Simulation summary

Hg$_3$BiI$_3$ in Pm by PET-OMAD-S (machine-learned potential) (remark: without LO-TO splitting) → highest zone-center phonon 155 cm⁻¹
Na$_4$HgP$_2$ in R$\bar{3}$m, ε_[0001] = -0.75%, uniaxial by PBEsol (remark: without LO-TO splitting) → highest zone-center phonon 344 cm⁻¹; vs lab value: unstrained Na4HgP2 (R-3m): highest zone-centre phonon 350 cm⁻¹ (powder, far-infrared absorption)
SrPt$_2$GaAl in I$\bar{4}$m2 by PBEsol (remark: without LO-TO splitting) → highest zone-center phonon 279 cm⁻¹
PtHgF6 in R-3 by WC (remark: without LO-TO splitting) → highest zone-center phonon 588 cm⁻¹